With PET-OMat-S (machine-learned potential), we obtain for Zn$_3$Se$_2$Te [P3m1] a c$_{44}$ of 20.98 GPa, a VRH Poisson's ratio of 0.290, a longitudinal sound velocity v$_l$ (polycrystalline) of 3.964 km s⁻¹, a polycrystalline transverse sound velocity of 2.154 km s⁻¹ and a Debye temperature Θ$_D$ from the average sound velocity of 242.8 K.
With r2SCAN, we obtain for K$_2$LiF$_3$ [C2/c] an E$_f$ of -2.9 eV atom⁻¹.
Calculations on Sr$_2$GeSe$_4$ [P2$_1$/m] with r2SCAN yield a volume of 29 Å³ per atom. In the lab, Sr2GeSe4 (Ama2) shows a volume of 28.70 Å³/atom (diffraction).
With AM05, we obtain for ScTiFe$_4$ [F$\bar{4}$3m] (remark: doubtful) a volume of 13 Å³ per atom.